Task: estimate the PBE+D3(BJ) result for Cl1 N1 Zn2 (space group #156) ((0001) in-plane biaxial strain of +2%).
Answer: volume 17 Å³ per atom

Q: What does SevenNet-l3i5 (machine-learned potential) give for Lu1 O8 Si2 Ta1 (space group #119)?
A: The volume is 11 Å³ per atom.

Task: estimate the r2SCAN result for O6 Pb1 Sr1 Ti2 (space group #123) ((001) in-plane biaxial strain of +1.5%).
Answer: volume 12 Å³ per atom

Task: estimate the PBEsol result for BaMg2Bi2 (space group P-3m1).
Answer: volume 33 Å³ per atom
In the lab, BaMg2Bi2 (P-3m1) shows a volume of 33.63 Å³/atom (diffraction).

Task: estimate the SevenNet-0 (machine-learned potential) result for C3 Nb2 Ta1 (space group #12) (39% unlike-species pairs, C2/m ordering).
Answer: volume 11 Å³ per atom

Q: What does LDA give for Pb2OF5 (space group C2/m)?
A: The volume is 15 Å³ per atom.

Task: estimate the LAK result for B2 nickel monoaluminide.
Answer: volume 12 Å³ per atom
As measured, it has a volume of 11.96 Å³/atom (diffraction).

Q: What does PET-MAD-S 1.6 (machine-learned potential) give for Cd2 Hg1 Se1 Te2 (space group #156) ((0001) in-plane biaxial strain of +1.5%)?
A: The volume is 34 Å³ per atom.

Q: What does PET-MAD-S 1.6 (machine-learned potential) give for Cd3 O5 Zn2 (space group #166) (ε_[0001] = -1%, uniaxial)?
A: The volume is 12 Å³ per atom.

Q: What does AM05 give for Cd1 Mg3 O4 (space group #221) ((111) in-plane biaxial strain of -1%)?
A: The volume is 11 Å³ per atom.

Task: estimate the BLYP result for Hf1 O9 Pb3 Ti2 (space group #65) (external pressure of 2 GPa).
Answer: volume 13 Å³ per atom

Task: estimate the PBEsol result for Li8 O6 V1 (space group #148) (external pressure of 2.5 GPa).
Answer: volume 8 Å³ per atom

Task: estimate the PBE result for HfNb5Ti4Si6 (space group Amm2).
Answer: volume 16 Å³ per atom

Q: What does SevenNet-0 (machine-learned potential) give for Ge2STe (space group Cm)?
A: The volume is 26 Å³ per atom.

Q: What does PBEsol give for Co2 Ge1 Si1 (space group #4)?
A: The volume is 11 Å³ per atom.

Task: estimate the PET-OMat-S (machine-learned potential) result for CuAl2-type Zr2Ni.
Answer: volume 18 Å³ per atom
Experiment gives it a volume of 18.32 Å³/atom (diffraction).

Q: What does PET-MAD-S 1.6 (machine-learned potential) give for Al1 B2 Ga1 N6 Sc2 (space group #8) (ε_[100] = -1%, uniaxial)?
A: The volume is 10 Å³ per atom.

Q: What does PBE give for Cd3 Mg1 O7 Zn3 (space group #8) (ε_[001] = -0.8%, uniaxial)?
A: The volume is 14 Å³ per atom.

Task: estimate the EAM (force field) result for eta2-AlCu.
Answer: volume 13 Å³ per atom
Experiment gives AlCu (C2/m) a volume of 14.03 Å³/atom (diffraction).

Q: What does rev-vdW-DF2 give for Sn6S (space group P-31c)?
A: The volume is 26 Å³ per atom.

Q: What does CHGNet 0.3.0 (machine-learned potential) give for body-centered cubic elemental tantalum?
A: The volume is 18 Å³ per atom.
In the lab, Ta (Im-3m) shows a volume of 18.01 Å³/atom (diffraction).

Task: estimate the LDA result for theta-TaN (space group P-6m2) (at 6 GPa).
Answer: volume 10 Å³ per atom
In experiments on TaN (P-6m2) at ambient pressure, the volume is 10.78 Å³/atom (diffraction).

Task: estimate the PET-OMat-S (machine-learned potential) result for F5 I1 Pb3 (space group #36) (external pressure of 1.5 GPa).
Answer: volume 20 Å³ per atom

Task: estimate the PBE+U result for Li2 Mg1 Mn3 O8 (space group #166).
Answer: volume 10 Å³ per atom

Q: What does PBEsol give for Nb1 Ti5 (space group #25) ((001) in-plane biaxial strain of -3%)?
A: The volume is 16 Å³ per atom.

Q: What does PBE give for F4 Hg1 Rb2 (space group #139)?
A: The volume is 22 Å³ per atom.

Q: What does AM05 give for Cd1 N2 Na1 Y1 (space group #115)?
A: The volume is 20 Å³ per atom.

Task: estimate the PET-OMat-S (machine-learned potential) result for La2 Sn1 (space group #194).
Answer: volume 32 Å³ per atom

Q: What does PET-OMat-S+D3(BJ) (machine-learned potential) give for C-type yttrium sesquioxide ((001) in-plane biaxial strain of -1%)?
A: The volume is 15 Å³ per atom.
In experiments on unstrained Y2O3 (Ia-3), the volume is 14.89 Å³/atom (diffraction).

Task: estimate the rigid-ion Morse (force field) result for MgAl2ZrO6 (space group Pmma) (Pmma order with 67% unlike pairs).
Answer: volume 10 Å³ per atom

Q: What does PBE give for MgLa4HgSe8 (space group I-4)?
A: The volume is 27 Å³ per atom.

Q: What does MACE-MPA-0 (machine-learned potential) give for Ca4AsBiO (space group I4mm)?
A: The volume is 26 Å³ per atom.